Calculated properties

Task: estimate the PBEsol+SOC result for B2 MnPd ((001) biaxial strain, ε = -2.4%) (remark: not the ground state).
Answer: magnetization M 2.22 μB per atom

Q: What does DFT-LDA give for NpCo2 in Fd-3m?
A: The magnetization M is 0.58 μB per atom.

Q: What does DFT (PBEsol) give for Fe5Ni6Al in Immm?
A: The magnetization M is 1.29 μB per atom.

Q: What does r2SCAN meta-GGA give for HfCr3C2N2 in R-3m (remark: not the ground state)?
A: The magnetization M is 0.93 μB per atom.

Task: estimate the DFT (PBEsol) result for Na2FeH4 in I4/mmm (remark: doubtful).
Answer: magnetization M 0.15 μB per atom

Task: estimate the HSE06 hybrid DFT result for Y2FeAu in P4/mmm (+1.5% biaxial strain in the (001) plane) (remark: doubtful).
Answer: magnetization M 0.54 μB per atom

As measured, Fe3Ge (P63/mmc) has a net moment of 1.64 μB/atom (give or take 0.09, at 5 K, by vibrating-sample magnetometry, on a polycrystal).
Task: estimate the LDA+SOC result for D019 Fe3Ge in P63/mmc.
Answer: magnetization M 1.43 μB per atom

Q: What does r2SCAN meta-GGA give for CoNi4Cu3 in P2/m ((001) biaxial strain, ε = -1%)?
A: The magnetization M is 0.48 μB per atom.

Q: What does HSE06 hybrid DFT give for Fe2Ir2Pd3 in R3m?
A: The magnetization M is 1.25 μB per atom.

Task: estimate the DFT (PBEsol) result for RuCo2Ni in Cm (+1.5% shear strain between [100] and [010]).
Answer: magnetization M 0.73 μB per atom

Q: What does rVV10 give for V3Se2Te4 in P-6m2?
A: The magnetization M is 0.33 μB per atom.

Q: What does r2SCAN meta-GGA give for MnVSe3 in P21/m?
A: The magnetization M is 0.00 μB per atom.

Task: estimate the BLYP result for Fe3GaN in Cmcm.
Answer: magnetization M 1.09 μB per atom

Q: What does DFT (PBEsol) give for CoPd5 in R32 ((0001) biaxial strain, ε = -1%)?
A: The magnetization M is 0.65 μB per atom.

Q: What does HSE06 hybrid DFT give for MgV2O4 in I41/amd (at 2.5 GPa)?
A: The magnetization M is 0.00 μB per atom.

Task: estimate the PBEsol+SOC result for CoPt2Cu in P4/mmm.
Answer: magnetization M 0.62 μB per atom

Task: estimate the optB86b-vdW+U result for C4H12CuN2O4 in P21/c (at 2 GPa).
Answer: magnetization M 0.04 μB per atom

Task: estimate the DFT (PBEsol) result for Ca2Cr2O5 in P4/mmm (on the lattice of Ca2Ti2O5).
Answer: magnetization M 0.66 μB per atom

Q: What does HSE06 hybrid DFT give for MnCoPd2Cu8 in I4mm (on the lattice of MnCoPd2Ni8)?
A: The magnetization M is 0.56 μB per atom.

Task: estimate the DFT-LDA result for Cr3Au5 in Cmmm (6 GPa) (remark: not the ground state).
Answer: magnetization M 1.41 μB per atom

Task: estimate the HSE06 hybrid DFT result for AmSb (americium antimonide) in R-3m.
Answer: magnetization M 0.00 μB per atom

Task: estimate the HSE06 hybrid DFT result for AgNi2IO6 in R3 (remark: not the ground state).
Answer: magnetization M 0.40 μB per atom

Q: What does LDA (VWN) give for B2 NiMn in Pm-3m?
A: The magnetization M is 2.12 μB per atom.

Q: What does r²SCAN+rVV10 give for Mo3Co2Cu3 in R32 (cell parameters taken from Mo3Ir2Cu3)?
A: The magnetization M is 0.28 μB per atom.

Task: estimate the DFT (PBEsol) result for BaCr4InO7 in F-43m.
Answer: magnetization M 1.00 μB per atom

Q: What does DFT-LDA give for SrBaZrVO6 in F-43m?
A: The magnetization M is 0.09 μB per atom.

Task: estimate the HSE06 hybrid DFT result for BaCeCo2O6 in P4/mmm (at 6 GPa).
Answer: magnetization M 0.00 μB per atom

Task: estimate the DFT (PBEsol) result for Hf2CoIn in P4/mmm (AFM, alternating (110) planes).
Answer: magnetization M 0.00 μB per atom

Q: What does r2SCAN meta-GGA give for V9W4 in R-3m?
A: The magnetization M is 0.10 μB per atom.

Q: What does r²SCAN+rVV10 give for NbCoSe2 in P-4m2?
A: The magnetization M is 0.15 μB per atom.

Experimentally, unstrained MnPt3 (Cu3Au type, Pm-3m) has a saturation moment per atom of 1.03 μB (77 K).
Q: What does v2-sregTM give for MnPt3 in P4/mmm (+0.8% biaxial strain in the (001) plane)?
A: The magnetization M is 0.00 μB per atom.

Task: estimate the HSEsol result for ZrNbTi2V2Ru2 in P-4m2.
Answer: magnetization M 0.00 μB per atom